Relaxed structures from a DFT study of Cr on Pb's site in PbZrO3 (Pbam)

They can include metastable forms and reference structures, such as a clean host or a free molecule. Learned potentials proposed many of the starting structures, and made any amorphous part.

A periodic cell (CrO48Pb15Zr16, charge +4), relaxed in r2SCAN with forces of up to 0.21 eV/Å left:
80
Lattice="-5.9157 0 8.2202 5.9157 0 8.2202 0 11.8259 0" pbc="T T T"
O -0.109 3.042 1.571
Zr -1.387 7.381 2.009
O -0.245 9.117 1.956
O 0.04 5.92 2.415
O 0.52 0.633 2.757
Cr 0.394 1.574 4.106
O -1.265 1.958 4.107
O 1.245 3.006 4.107
Pb -1.615 4.757 4.109
Pb 1.708 7.231 4.104
O -1.654 7.73 4.106
Pb -1.215 10.07 4.105
O 1.291 10.091 4.107
O 0.517 0.634 5.457
O 2.935 5.758 5.661
O -2.896 5.852 5.809
O 0.039 5.918 5.796
O -2.729 11.709 6.02
Zr 4.338 1.449 6.116
Zr 1.654 10.277 6.127
O 3.187 11.603 6.051
Zr -1.386 7.383 6.204
Zr -4.32 10.404 6.19
Zr 1.439 4.4 6.32
O -3.156 8.677 6.331
O -0.242 9.116 6.257
Zr -1.649 1.572 6.361
O 2.744 8.65 6.376
O 2.989 2.965 6.505
O -3.022 2.935 6.558
O -0.109 3.04 6.642
Pb -4.723 1.573 8.112
Pb 4.362 4.372 8.084
Pb -4.165 7.463 8.134
Pb 4.688 10.29 8.148
O -1.216 1.009 8.224
O 4.701 1.008 8.211
O -4.307 4.889 8.221
O 1.607 4.888 8.214
O -1.732 7.092 8.228
O 4.181 7.092 8.205
O 1.183 10.632 8.16
Pb 1.193 1.574 8.325
Pb -1.556 4.368 8.347
Pb 1.75 7.465 8.299
Pb -1.225 10.291 8.288
O -4.733 10.632 8.275
O 2.89 2.932 9.874
O -2.928 2.963 9.927
O -0.003 2.972 9.894
Zr 4.268 1.574 10.073
Zr -4.476 4.399 10.116
O -3.174 8.647 10.06
O 2.759 8.678 10.102
O -0.175 9.015 10.14
Zr 1.595 10.405 10.245
Zr -1.577 1.449 10.32
Zr 1.432 4.471 10.317
Zr -1.421 7.399 10.306
Zr -4.261 10.276 10.307
O -2.724 11.597 10.384
O 3.189 11.708 10.411
O 0.186 0.137 10.543
O -0.058 5.885 10.484
O 3.018 5.852 10.626
O -2.979 5.758 10.773
Pb 1.191 1.411 12.328
O -1.258 1.791 12.328
O 1.487 4.048 12.327
Pb -1.493 4.588 12.328
Pb 1.794 7.548 12.327
O -1.635 7.751 12.327
O 1.429 10.083 12.327
Pb -1.097 10.305 12.326
O 0.185 0.136 14.112
O -0.06 5.883 14.174
Zr 1.432 4.47 14.337
Zr -1.421 7.401 14.347
O -0.173 9.012 14.516
O -0.001 2.971 14.76

A periodic cell (CrO48Pb15Zr16, charge +2, atomic moments summing to 1.8 μB), relaxed in r2SCAN with forces of up to 0.21 eV/Å left:
80
Lattice="-5.9157 0 8.2202 5.9157 0 8.2202 0 11.8259 0" pbc="T T T"
O -0.057 3.025 1.541
Zr 1.426 4.359 2.008
Zr -1.392 7.382 2.025
O -0.268 9.14 1.959
O 0.054 5.936 2.361
O 0.38 0.533 2.665
Cr 0.544 1.573 4.106
O -1.258 1.92 4.107
O 1.267 3.257 4.111
Pb -1.709 4.61 4.107
Pb 1.721 7.311 4.103
O -1.668 7.764 4.107
Pb -1.196 10.131 4.104
O 1.303 10.054 4.107
O 0.382 0.537 5.548
O 2.945 5.779 5.655
O -2.9 5.869 5.834
O 0.053 5.934 5.855
O 3.182 11.629 6.048
Zr 4.372 1.454 6.14
Zr 1.605 10.358 6.121
O -2.774 11.708 6.06
Zr 1.427 4.357 6.2
Zr -1.39 7.382 6.188
Zr -4.344 10.381 6.192
Zr -1.575 1.514 6.257
O -0.267 9.139 6.258
O -3.178 8.67 6.362
O 2.719 8.691 6.374
O -2.912 2.982 6.481
O 3.026 2.961 6.509
O -0.059 3.029 6.679
O -1.175 1.004 8.209
O 4.743 1.005 8.226
Pb -4.707 1.585 8.178
Pb -1.649 4.341 8.243
Pb 4.255 4.347 8.19
O 1.681 4.829 8.182
O -1.751 7.106 8.229
O 4.165 7.104 8.205
Pb -4.169 7.448 8.178
Pb 4.66 10.307 8.159
O 1.16 10.646 8.166
Pb 1.208 1.584 8.257
O -4.24 4.829 8.251
Pb 1.747 7.449 8.257
Pb -1.255 10.309 8.277
O -4.754 10.644 8.267
O 0.067 2.919 9.945
O -2.89 2.962 9.926
O 3.001 2.981 9.95
O -3.199 8.688 10.065
O 2.74 8.674 10.069
O -0.194 9.014 10.125
Zr 4.341 1.514 10.178
Zr 1.571 10.382 10.244
Zr -1.543 1.454 10.295
Zr 1.429 4.463 10.277
Zr -1.439 7.402 10.3
Zr -4.31 10.359 10.313
O -2.734 11.629 10.388
O 3.144 11.706 10.372
O -0.045 5.902 10.489
O 0.155 0.093 10.601
O 3.016 5.869 10.599
O -2.974 5.782 10.78
Pb 1.179 1.447 12.33
O -1.272 1.786 12.327
O 1.549 4.088 12.326
Pb -1.503 4.575 12.324
Pb 1.79 7.515 12.334
O -1.652 7.753 12.327
O 1.437 10.039 12.327
Pb -1.114 10.332 12.331
O 0.153 0.087 14.05
O -0.043 5.903 14.163
Zr 1.429 4.461 14.377
Zr -1.44 7.399 14.354
O -0.195 9.013 14.527
O 0.072 2.913 14.703

A periodic cell (CrO48Pb15Zr16, atomic moments summing to 3.4 μB), relaxed in r2SCAN with forces of up to 0.10 eV/Å left:
80
Lattice="-5.9157 0 8.2202 5.9157 0 8.2202 0 11.8259 0" pbc="T T T"
O 0.074 2.935 1.674
O -0.227 9.097 1.829
Zr -1.474 1.48 2.113
Zr 1.421 4.407 2.068
Zr -1.408 7.372 2.064
O 0.074 5.984 2.222
O 0.124 0.155 2.616
Cr 1.494 0.53 4.111
O -1.677 1.888 4.111
O 1.666 4.166 4.109
Pb -1.799 4.409 4.096
Pb 1.78 7.252 4.112
O -1.611 7.772 4.112
O 1.279 9.942 4.111
Pb -1.204 10.365 4.118
O 0.127 0.156 5.607
O 2.837 0.096 5.679
O -2.899 5.892 5.803
O 2.984 5.941 5.826
O 0.087 5.995 6.002
Zr -1.476 1.482 6.106
Zr 4.351 1.456 6.133
O -2.857 11.755 6.075
Zr 1.424 4.405 6.15
Zr -1.404 7.369 6.16
Zr 1.508 10.291 6.177
Zr -4.355 10.369 6.178
O 3.133 3.098 6.409
O -3.168 8.703 6.371
O 2.825 8.801 6.417
O -0.236 9.104 6.39
O 0.066 2.94 6.54
O -2.811 3.052 6.48
O 4.691 1.088 8.188
Pb -4.747 1.553 8.17
Pb -1.716 4.326 8.204
Pb 4.203 4.325 8.232
O -4.138 4.813 8.223
O 1.774 4.808 8.217
O -1.745 7.112 8.212
O 4.176 7.11 8.228
Pb -4.134 7.365 8.216
Pb 1.786 7.368 8.234
Pb 4.674 10.266 8.175
O 1.191 10.723 8.189
O -1.221 1.094 8.256
Pb 1.17 1.551 8.262
Pb -1.239 10.275 8.271
O -4.721 10.715 8.25
O 0.161 2.841 10.038
O -2.77 3.111 10.04
O 3.124 3.072 9.976
O -3.083 8.807 10.03
O -0.159 9.018 10.044
O 2.769 8.726 10.051
Zr -1.567 1.454 10.307
Zr 1.445 4.439 10.264
Zr -1.388 7.368 10.286
Zr -4.408 10.29 10.265
Zr 1.561 10.367 10.265
O 0.056 5.94 10.414
O 3.037 11.778 10.369
O -0.007 0.007 10.62
O -2.942 5.95 10.614
O 3.001 5.907 10.636
O -3.084 0.102 10.761
Pb 1.189 1.487 12.315
O -1.25 1.902 12.331
O 1.675 4.064 12.331
Pb -1.806 4.421 12.317
O -1.574 7.741 12.331
O 1.367 10.032 12.33
Pb -1.135 10.304 12.339
Pb 1.821 7.416 12.354
O 0.004 0.015 14.042
O 0.083 5.964 14.246
Zr 1.447 4.434 14.395
Zr -1.389 7.364 14.376
O 0.143 2.858 14.638
O -0.174 9.031 14.604

A periodic cell (CrO48Pb15Zr16, charge -2, atomic moments summing to 1.9 μB), relaxed in r2SCAN with forces of up to 0.11 eV/Å left:
80
Lattice="-5.9157 0 8.2202 5.9157 0 8.2202 0 11.8259 0" pbc="T T T"
O -0.044 8.826 1.764
O 0.277 2.68 2.045
Zr 1.462 4.409 2.085
Zr -1.408 7.392 2.067
O -0.235 11.55 2.144
O -0.121 5.769 2.312
O -1.382 1.333 4.103
Cr 0.255 2.58 4.109
O 1.736 3.943 4.106
Pb -1.568 4.59 4.122
Pb 1.857 7.41 4.085
O -1.732 7.751 4.106
O 1.252 10.094 4.107
Pb -1.177 10.552 4.101
O 2.87 5.951 5.772
O -0.14 5.758 5.915
O -3.25 6.19 6.044
O 2.92 0.04 6.07
Zr 4.356 1.466 6.144
Zr 1.458 4.412 6.127
Zr -1.412 7.401 6.146
Zr 1.556 10.367 6.144
O -0.252 11.54 6.068
O -3.117 0.155 6.215
Zr -1.484 1.506 6.162
O 0.286 2.671 6.176
Zr -4.378 10.376 6.164
O -2.708 3.18 6.312
O 3.235 3.161 6.403
O 2.859 8.789 6.354
O -0.033 8.816 6.452
O -2.945 8.931 6.507
Pb -1.213 10.396 8.002
Pb -4.618 1.44 8.128
Pb -4.155 7.446 8.085
O 4.774 1.226 8.176
Pb 4.186 4.426 8.185
O -4.186 4.686 8.249
O 1.74 4.687 8.181
O -1.734 7.017 8.215
O 4.183 7.01 8.216
O -4.707 10.696 8.218
O 1.203 10.693 8.212
O -1.152 1.218 8.252
Pb 1.287 1.442 8.296
Pb -1.726 4.425 8.251
Pb 1.774 7.441 8.331
Pb 4.703 10.4 8.443
O 2.957 8.908 9.927
O -2.699 3.146 10.012
O 0.27 2.736 10.086
O 3.191 3.161 10.115
O -3.072 8.777 10.106
O -0.006 8.847 10.091
O 2.832 0.124 10.203
Zr -1.416 7.404 10.246
Zr -1.553 1.476 10.289
Zr 4.431 1.508 10.266
Zr 1.43 4.447 10.275
O -0.171 5.755 10.349
Zr -4.356 10.373 10.288
Zr 1.546 10.375 10.261
O -2.967 0.018 10.379
O 2.691 6.166 10.394
O -3.035 5.944 10.659
O -0.054 11.76 10.667
Pb 1.155 1.565 12.346
O -1.267 1.853 12.327
O 1.417 4.203 12.327
Pb -1.665 4.508 12.349
Pb 1.762 7.367 12.316
O -1.609 7.671 12.327
O 1.437 10.018 12.323
Pb -1.124 10.383 12.293
O -0.071 11.747 13.977
O -0.195 5.732 14.3
Zr 1.43 4.453 14.378
Zr -1.419 7.411 14.4
O 0.294 2.716 14.546
O 0.028 8.813 14.58

A periodic cell (CrO48Pb15Zr16, charge -2, atomic moments summing to 3.3 μB), relaxed in r2SCAN with forces of up to 0.15 eV/Å left:
80
Lattice="-5.9157 0 8.2202 5.9157 0 8.2202 0 11.8259 0" pbc="T T T"
O 0.006 3.042 1.641
O -0.143 9.037 1.824
O 0.267 0.256 2.141
Zr 1.416 4.395 2.054
Zr -1.37 7.417 2.06
O 0.107 6.006 2.237
Cr 0.335 0.326 4.106
O -1.193 1.671 4.107
O 1.662 4.161 4.107
Pb -1.784 4.546 4.104
Pb 1.792 7.238 4.114
O -1.594 7.691 4.109
Pb -1.872 10.404 4.111
O 1.514 10.508 4.106
O -2.823 5.829 5.827
O 3.028 5.896 5.756
O 0.121 6.018 5.983
O 0.271 0.26 6.07
Zr 4.374 1.451 6.149
Zr -1.481 1.514 6.2
Zr 1.422 4.393 6.157
Zr -1.37 7.415 6.156
Zr 1.535 10.354 6.222
O -2.802 11.773 6.155
O -3.202 8.659 6.307
O 3.173 11.655 6.257
O -2.839 3.027 6.437
O 3.073 3.032 6.437
O 2.752 8.708 6.359
O -0.158 9.05 6.384
O 0.006 3.047 6.576
O -4.687 10.658 8.142
O 4.774 1.148 8.186
O -1.137 1.155 8.249
Pb -4.688 1.406 8.218
Pb 1.228 1.419 8.213
Pb 4.202 4.347 8.245
Pb -1.721 4.357 8.182
O -4.134 4.846 8.223
O 1.783 4.849 8.213
O -1.763 7.102 8.207
O 4.151 7.11 8.227
Pb -4.177 7.44 8.198
Pb 1.74 7.436 8.241
Pb 4.652 10.363 8.168
Pb -1.27 10.371 8.267
O 1.237 10.659 8.29
O -2.831 3.046 10.011
O 3.082 3.031 9.992
O -0.247 9.06 10.002
O 0.1 2.93 10.06
O -3.148 8.72 10.062
O 2.726 8.668 10.135
Zr 4.435 1.512 10.235
Zr -4.379 10.352 10.216
O -2.755 11.665 10.166
Zr -1.545 1.451 10.284
Zr 1.43 4.441 10.256
Zr -1.407 7.397 10.255
O 3.101 11.78 10.301
O 0.101 6.017 10.4
Zr 1.509 10.35 10.405
O 0.14 0.123 10.621
O 3.086 5.835 10.612
O -2.894 5.902 10.677
Pb 1.164 1.477 12.316
O -1.347 1.777 12.327
O 1.666 4.174 12.328
Pb -1.827 4.407 12.311
Pb 1.789 7.352 12.331
O -1.606 7.781 12.327
O 0.833 9.745 12.324
Pb -1.392 10.224 12.342
O 0.151 0.13 14.032
Zr 1.513 10.353 14.243
O 0.112 6.027 14.258
Zr 1.429 4.436 14.398
Zr -1.407 7.391 14.398
O 0.087 2.941 14.606
O -0.266 9.075 14.636

A periodic cell (CrO48Pb15Zr16, charge -4, atomic moments summing to 3.3 μB), relaxed in r2SCAN with forces of up to 0.16 eV/Å left:
80
Lattice="-5.9157 0 8.2202 5.9157 0 8.2202 0 11.8259 0" pbc="T T T"
O -0.058 3.093 1.788
O -0.028 8.95 1.763
Zr 1.424 4.387 2.048
Zr -1.415 7.453 2.04
O 0.168 0.163 2.143
O 0.113 6.016 2.36
Cr 0.141 0.161 4.084
O -1.345 1.518 4.102
O 1.707 4.193 4.105
Pb -1.663 4.683 4.097
Pb 1.692 7.174 4.078
O -1.645 7.631 4.097
O 1.468 10.486 4.11
Pb -1.971 10.328 4.271
O 2.997 5.953 5.779
O -2.746 5.768 5.889
O 0.091 6.041 5.88
O 0.108 0.123 6.029
Zr -4.332 10.312 6.039
Zr 1.42 4.429 6.166
Zr -1.436 7.499 6.164
Zr 1.575 10.381 6.225
Zr -1.446 1.566 6.261
O 3.11 11.744 6.308
O -3.105 0.286 6.367
O -0.075 3.126 6.394
O 3.094 3.083 6.425
O -3.416 8.406 6.38
O 2.842 8.787 6.441
O 0.028 8.899 6.534
O -2.866 3.053 6.554
Pb -4.483 1.337 8.122
O -4.663 10.658 8.134
O 4.835 1.17 8.159
Pb -1.734 4.466 8.153
O -4.183 4.85 8.235
O 1.731 4.832 8.19
O -1.734 7.115 8.209
O 4.267 7.071 8.214
Pb 1.65 7.498 8.19
Pb 4.707 10.366 8.176
O -1.095 1.178 8.254
Pb 1.443 1.412 8.33
Pb 4.167 4.421 8.272
Pb -4.26 7.383 8.308
Pb -1.184 10.413 8.278
O 1.196 10.734 8.277
O 3.068 3.047 9.889
O -0.127 9.002 9.925
O 2.805 0.275 9.972
O -2.79 3.112 10.014
O 2.791 8.727 9.954
O 0.144 2.883 10.069
O -3.046 8.801 10.074
O -2.834 11.779 10.094
Zr 4.462 1.524 10.165
Zr -4.333 10.364 10.218
Zr -1.478 1.481 10.319
Zr 1.444 4.426 10.278
Zr -1.386 7.413 10.272
O 0.074 5.971 10.365
Zr 1.578 10.364 10.392
O 3.144 5.799 10.498
O -2.926 5.956 10.646
O 0.017 11.812 10.717
O -1.622 1.817 12.323
Pb -1.839 4.35 12.303
O 1.677 4.314 12.325
O -1.487 7.753 12.325
O 0.94 9.593 12.311
Pb 1.628 1.092 12.355
Pb -1.247 10.292 12.387
Pb 1.632 7.254 12.484
O 0.059 0.013 13.922
O 0.166 6.064 14.249
Zr -1.488 1.493 14.332
Zr 1.451 4.396 14.373
Zr -1.416 7.399 14.391
O 0.094 2.933 14.583
O -0.256 9.09 14.633

A periodic cell (CrO48Pb15Zr16, charge -3, atomic moments summing to 1.2 μB), relaxed in r2SCAN with forces of up to 0.12 eV/Å left:
80
Lattice="-5.9157 0 8.2202 5.9157 0 8.2202 0 11.8259 0" pbc="T T T"
O -0.062 8.848 1.757
Zr -1.459 1.532 2.046
O 0.373 2.568 1.983
Zr 1.406 4.397 2.111
Zr -1.417 7.399 2.068
O -0.238 11.542 2.147
O -0.055 5.87 2.257
O -1.37 1.363 4.094
Cr 0.244 2.625 4.107
O 1.742 3.957 4.114
Pb -1.518 4.531 4.126
Pb 1.856 7.384 4.089
O -1.754 7.761 4.105
O 1.254 10.101 4.104
Pb -1.203 10.573 4.103
O 2.879 5.935 5.774
O -0.084 5.833 5.943
O 2.918 0.04 6.075
Zr 4.357 1.462 6.147
Zr -1.457 1.553 6.148
Zr 1.419 4.4 6.117
O -3.268 6.205 6.062
Zr -1.421 7.402 6.143
Zr 1.551 10.367 6.138
O -0.248 11.546 6.06
O -3.065 0.121 6.157
O 0.391 2.574 6.241
Zr -4.364 10.384 6.167
O 2.849 8.785 6.329
O -2.781 3.118 6.41
O 3.244 3.166 6.391
O -0.055 8.836 6.452
O -2.949 8.935 6.513
Pb -1.221 10.419 7.967
Pb -4.589 1.473 8.135
Pb 4.168 4.438 8.145
Pb -4.171 7.429 8.086
O 4.769 1.229 8.172
O 1.731 4.688 8.179
O -1.746 7.024 8.217
O 4.167 7.021 8.213
O -4.699 10.694 8.213
O 1.209 10.69 8.213
O -1.15 1.232 8.251
Pb 1.31 1.461 8.29
Pb -1.761 4.43 8.305
O -4.21 4.687 8.261
Pb 1.757 7.419 8.343
Pb 4.698 10.415 8.464
O 2.952 8.919 9.917
O -2.701 3.147 10.033
O 0.258 2.747 10.093
O 3.15 3.119 10.057
O -3.077 8.774 10.118
O -0.009 8.839 10.102
Zr -1.425 7.396 10.247
O 2.873 0.094 10.25
Zr -1.553 1.473 10.281
Zr 1.436 4.446 10.277
O -0.171 5.753 10.324
Zr -4.361 10.37 10.289
Zr 1.552 10.381 10.257
O -2.972 0.021 10.368
O 2.667 6.189 10.373
O -3.028 5.925 10.659
O -0.05 11.763 10.67
Pb 1.145 1.566 12.347
O -1.271 1.848 12.325
O 1.413 4.201 12.33
Pb 1.751 7.366 12.319
O -1.603 7.657 12.327
O 1.422 10.001 12.322
Pb -1.102 10.36 12.297
Pb -1.689 4.492 12.354
O -0.064 11.751 13.972
O -0.196 5.733 14.324
Zr 1.433 4.452 14.386
Zr -1.426 7.407 14.402
O 0.272 2.73 14.541
O 0.022 8.813 14.565

A periodic cell (CrO48Pb15Zr16, charge -3, atomic moments summing to 2.4 μB), relaxed in r2SCAN with forces of up to 0.17 eV/Å left:
80
Lattice="-5.9157 0 8.2202 5.9157 0 8.2202 0 11.8259 0" pbc="T T T"
O -0.01 8.779 1.77
O 0.314 2.659 2.048
Zr -1.478 1.518 2.058
Zr 1.471 4.426 2.08
O -0.233 5.652 2.086
Zr -1.414 7.366 2.087
O -0.259 11.535 2.109
O -1.315 1.288 4.107
Cr 0.284 2.577 4.105
O 1.723 3.982 4.107
Pb -1.599 4.529 4.112
Pb 1.684 7.408 4.104
O -1.764 7.728 4.106
O 1.199 10.147 4.105
Pb -1.173 10.562 4.105
O 2.795 6.031 5.799
O 2.88 0.093 6.031
O -3.294 6.204 6.05
O -2.708 3.184 6.147
Zr 1.466 4.427 6.135
O -0.235 5.65 6.128
Zr -1.414 7.371 6.128
Zr 1.571 10.382 6.146
O -0.265 11.529 6.103
O -3.124 0.163 6.188
Zr -1.478 1.514 6.156
Zr 4.361 1.477 6.15
O 0.316 2.656 6.164
Zr -4.376 10.383 6.18
O 3.292 3.216 6.297
O -0.004 8.776 6.438
O 2.949 8.884 6.406
O -2.927 8.946 6.506
Pb -1.202 10.352 8.012
Pb -4.153 7.445 8.092
O -1.18 1.256 8.249
O 4.737 1.264 8.181
Pb -4.625 1.47 8.156
Pb 4.309 4.516 8.157
O -4.168 4.595 8.247
O 1.759 4.596 8.182
O -1.76 7.003 8.207
O 4.154 6.997 8.223
O -4.692 10.71 8.225
O 1.224 10.709 8.203
Pb 1.291 1.463 8.28
Pb -1.607 4.515 8.284
Pb 1.763 7.434 8.353
Pb 4.715 10.353 8.43
O 2.984 8.94 9.926
O 0.037 8.797 10.003
O -2.974 8.884 10.02
O 0.31 2.697 10.084
O -2.643 3.202 10.114
O 2.8 0.156 10.239
O -0.242 5.676 10.164
Zr -1.554 1.487 10.282
O 3.2 3.18 10.285
Zr 1.444 4.456 10.265
Zr -1.444 7.406 10.284
Zr -4.344 10.387 10.284
Zr 1.542 10.382 10.25
O -3.022 0.084 10.407
O 2.627 6.199 10.382
O -3.121 6.032 10.621
O -0.109 11.715 10.646
Pb 1.177 1.639 12.334
O -1.225 1.88 12.326
O 1.25 4.242 12.325
Pb 1.667 7.417 12.329
O -1.157 7.489 12.328
O 1.379 10.009 12.325
Pb -1.11 10.381 12.312
Pb -1.648 4.44 12.361
O -0.116 11.708 14.002
Zr 1.447 4.458 14.39
Zr -1.442 7.412 14.369
O -0.257 5.657 14.471
O 0.323 2.685 14.554
O 0.05 8.783 14.654

A periodic cell (CrO48Pb15Zr16, charge -1, atomic moments summing to 2.7 μB), relaxed in r2SCAN with forces of up to 0.11 eV/Å left:
80
Lattice="-5.9157 0 8.2202 5.9157 0 8.2202 0 11.8259 0" pbc="T T T"
O -0.039 8.818 1.74
O 0.289 2.666 2.1
Zr 1.481 4.444 2.059
Zr -1.412 7.384 2.064
O -0.256 11.538 2.127
O -0.127 5.761 2.295
O -1.273 1.385 4.105
Cr 0.353 2.551 4.106
O 1.749 3.941 4.106
Pb -1.531 4.56 4.117
Pb 1.853 7.439 4.09
O -1.719 7.739 4.106
O 1.242 10.11 4.107
Pb -1.161 10.53 4.105
O 2.852 5.956 5.769
O -0.139 5.754 5.926
O -3.238 6.171 6.042
O 2.916 0.054 6.082
Zr 4.354 1.477 6.142
O 0.292 2.664 6.116
O -0.263 11.535 6.087
O -3.121 0.173 6.168
Zr -1.53 1.468 6.196
Zr 1.477 4.447 6.153
Zr -1.415 7.391 6.15
Zr -4.391 10.366 6.155
Zr 1.557 10.38 6.153
O -2.704 3.166 6.304
O 2.857 8.796 6.345
O 3.245 3.18 6.402
O -0.035 8.815 6.472
O -2.947 8.933 6.502
Pb -1.2 10.341 8.016
Pb -4.63 1.449 8.147
Pb -4.156 7.461 8.088
O -1.158 1.276 8.229
O 4.762 1.281 8.201
Pb -1.702 4.426 8.242
Pb 4.212 4.429 8.192
O 1.717 4.657 8.178
O -1.741 7.016 8.22
O 4.176 7.011 8.212
O -4.695 10.711 8.206
O 1.217 10.709 8.225
Pb 1.283 1.447 8.28
O -4.207 4.654 8.25
Pb 1.768 7.454 8.34
Pb 4.718 10.341 8.422
O 2.961 8.921 9.932
O -2.685 3.168 10.017
O 0.275 2.724 10.094
O 3.201 3.155 10.123
O -3.069 8.789 10.105
O 0.004 8.837 10.054
Zr 4.387 1.47 10.235
O 2.811 0.158 10.254
Zr -1.558 1.484 10.291
Zr 1.429 4.443 10.282
O -0.18 5.744 10.34
Zr -1.416 7.4 10.253
Zr -4.358 10.384 10.279
Zr 1.53 10.367 10.274
O -2.981 0.039 10.363
O 2.691 6.158 10.393
O -3.058 5.952 10.659
O -0.076 11.751 10.658
Pb 1.148 1.569 12.34
O -1.283 1.853 12.326
O 1.409 4.2 12.326
Pb -1.667 4.487 12.344
Pb 1.771 7.346 12.321
O -1.606 7.677 12.327
O 1.404 10.005 12.325
Pb -1.158 10.408 12.306
O -0.086 11.744 13.99
O -0.195 5.73 14.307
Zr 1.429 4.45 14.37
Zr -1.419 7.405 14.396
O 0.291 2.712 14.544
O 0.021 8.819 14.61

A periodic cell (CrO48Pb15Zr16, charge +1, atomic moments summing to 2.7 μB), relaxed in r2SCAN with forces of up to 0.15 eV/Å left:
80
Lattice="-5.9157 0 8.2202 5.9157 0 8.2202 0 11.8259 0" pbc="T T T"
O 0.066 2.937 1.669
O -0.207 9.108 1.871
Zr -1.482 1.484 2.112
Zr 1.42 4.402 2.071
Zr -1.404 7.365 2.073
O 0.083 5.985 2.249
O 0.143 0.173 2.648
Cr 1.466 0.317 4.11
O -1.656 1.899 4.111
O 1.668 4.127 4.109
Pb -1.788 4.413 4.1
Pb 1.807 7.215 4.114
O -1.629 7.778 4.111
O 1.384 10.234 4.111
Pb -1.299 10.382 4.117
O 2.803 0.118 5.65
O 0.145 0.172 5.573
O -2.895 5.889 5.82
O 2.97 5.958 5.797
O 0.093 5.993 5.972
O -2.831 11.725 6.029
Zr -1.483 1.486 6.108
Zr 4.351 1.456 6.135
Zr 1.424 4.4 6.147
Zr -1.4 7.362 6.151
Zr -4.362 10.361 6.16
Zr 1.506 10.281 6.26
O 3.132 3.099 6.412
O -3.16 8.707 6.37
O 2.84 8.823 6.417
O -0.214 9.113 6.351
O 0.06 2.94 6.544
O -2.822 3.035 6.482
O 4.681 1.069 8.19
Pb -4.744 1.575 8.165
Pb -1.714 4.321 8.2
Pb 4.202 4.32 8.236
O -4.139 4.809 8.227
O 1.773 4.805 8.214
O -1.736 7.12 8.21
O 4.186 7.121 8.23
Pb -4.13 7.333 8.184
Pb 4.651 10.254 8.178
O -4.714 10.743 8.228
O 1.199 10.749 8.212
O -1.232 1.074 8.253
Pb 1.173 1.576 8.27
Pb 1.792 7.335 8.264
Pb -1.262 10.264 8.271
O 0.144 2.847 10.037
O 3.108 3.05 9.969
O -2.771 3.111 10.039
O -3.068 8.828 10.027
O -0.157 9.019 10.034
O 2.777 8.729 10.051
Zr -4.408 10.281 10.182
Zr -1.566 1.452 10.304
Zr 1.445 4.435 10.269
Zr -1.38 7.369 10.285
Zr 1.554 10.359 10.284
O 0.063 5.943 10.403
O 3.068 11.742 10.414
O -0.01 0.01 10.629
O 3.007 5.902 10.618
O -2.955 5.964 10.642
O -3.116 0.123 10.79
Pb 1.176 1.473 12.318
O -1.271 1.902 12.33
O 1.673 4.072 12.331
Pb -1.801 4.399 12.315
O -1.559 7.749 12.331
O 1.369 10.013 12.331
Pb -1.166 10.307 12.338
Pb 1.818 7.399 12.355
O -0.001 0.017 14.033
O 0.09 5.967 14.258
Zr 1.447 4.43 14.39
Zr -1.379 7.364 14.377
O 0.129 2.861 14.638
O -0.172 9.033 14.615

A periodic cell (CrO48Pb15Zr16, charge +3, atomic moments summing to 0.9 μB), relaxed in r2SCAN with forces of up to 0.12 eV/Å left:
80
Lattice="-5.9157 0 8.2202 5.9157 0 8.2202 0 11.8259 0" pbc="T T T"
O -0.096 3.05 1.54
Zr -1.398 7.385 2.02
O -0.259 9.117 1.955
O 0.024 5.913 2.42
O 0.379 0.544 2.713
Cr 0.466 1.566 4.106
O -1.252 1.976 4.106
O 1.232 3.083 4.105
Pb -1.555 4.718 4.107
Pb 1.705 7.265 4.106
O -1.671 7.759 4.106
Pb -1.209 10.117 4.106
O 1.298 10.058 4.106
O 0.379 0.544 5.499
O 2.93 5.789 5.67
O -2.911 5.859 5.778
O 0.025 5.912 5.791
O -2.754 11.697 6.037
Zr 4.353 1.446 6.125
Zr 1.619 10.326 6.12
O 3.18 11.62 6.05
Zr -1.398 7.385 6.191
Zr -4.345 10.393 6.188
Zr -1.613 1.535 6.3
Zr 1.456 4.386 6.295
O -3.175 8.674 6.347
O -0.259 9.117 6.257
O 2.729 8.686 6.378
O -2.997 2.935 6.493
O 3.005 2.968 6.504
O -0.096 3.05 6.671
Pb -4.72 1.561 8.126
Pb 4.408 4.331 8.108
O -1.208 1.012 8.211
O 4.709 1.01 8.223
O -4.317 4.877 8.227
O 1.595 4.877 8.206
O -1.74 7.104 8.222
O 4.175 7.107 8.211
Pb -4.168 7.469 8.162
Pb 4.662 10.296 8.156
O 1.163 10.632 8.163
Pb 1.196 1.561 8.308
Pb -1.51 4.329 8.323
Pb 1.748 7.47 8.27
Pb -1.252 10.298 8.279
O -4.753 10.631 8.269
O 2.919 2.936 9.937
O -2.911 2.969 9.928
O -0.002 2.979 9.873
Zr 4.302 1.536 10.133
Zr -4.461 4.386 10.138
O -3.186 8.685 10.056
O 2.741 8.676 10.086
O -0.201 9.023 10.144
Zr 1.57 10.394 10.246
Zr -1.562 1.446 10.31
Zr 1.454 4.464 10.305
Zr -1.444 7.389 10.298
Zr -4.295 10.326 10.313
O -2.736 11.62 10.384
O 3.161 11.698 10.393
O 0.186 0.154 10.538
O -0.063 5.889 10.483
O 3.003 5.862 10.655
O -2.987 5.79 10.763
Pb 1.201 1.414 12.327
O -1.248 1.812 12.327
O 1.398 4.047 12.326
Pb -1.448 4.58 12.325
Pb 1.793 7.5 12.325
O -1.648 7.767 12.327
O 1.404 10.085 12.327
Pb -1.122 10.266 12.328
O 0.186 0.153 14.114
O -0.063 5.889 14.172
Zr 1.454 4.463 14.347
Zr -1.444 7.389 14.355
O -0.203 9.025 14.507
O -0.003 2.98 14.781
